Simulation summary

Calculations on Bi2RuFeO6 (R3) (+1.6% biaxial strain in the (0001) plane) with DFT (PBE) yield a mean atomic volume of 12.9 Å³ per atom.
With DFT (PBE), we obtain for HoMnGa3 (P4/mmm) a mean atomic volume of 17.8 Å³ per atom.
With DFT (PBEsol), we obtain for Zn₂MgO₃ (P3m1) (+2.4% biaxial strain in the (0001) plane) a mean atomic volume of 12.1 Å³ per atom.
With PBE+U, we obtain for VCu₂Sr₂F₁₂ (P-1) a mean atomic volume of 15.0 Å³ per atom.
Experiment gives FeTe2 (Pnnm) a volume of 21.44 Å³/atom (diffraction). With rev-vdW-DF2, we obtain for FeTe2 (P-3m1) a mean atomic volume of 22.8 Å³ per atom.
With PBE+U, we obtain for Cr₆LiNa₂O₁₃ (C2/m) a mean atomic volume of 11.4 Å³ per atom.
Calculations on PbAu₄SiP₂As₂ (Amm2) with PET-OMat-S (machine-learned potential) yield a mean atomic volume of 21.5 Å³ per atom.
Experimentally, Li2Te (Fm-3m) has a volume of 22.93 Å³/atom (diffraction). Calculations on antifluorite dilithium telluride with r2SCAN meta-GGA yield a mean atomic volume of 22.9 Å³ per atom.
Experiment gives LaScO3 (Pnma) a volume of 13.31 Å³/atom (diffraction). With DFT (PBE), we obtain for LaScO3 (P3m1) a mean atomic volume of 14.2 Å³ per atom.
With DFT (PBEsol), we obtain for rock-salt calcium monoselenide (Fm-3m) a mean atomic volume of 25.4 Å³ per atom.
With DFT (PBEsol), we obtain for In₂BSb₃ (P-3m1) (-1% biaxial strain in the (11-20) plane) a mean atomic volume of 23.0 Å³ per atom.
With DFT (PBE), we obtain for KLiO8I2 (R-3m) a mean atomic volume of 17.3 Å³ per atom.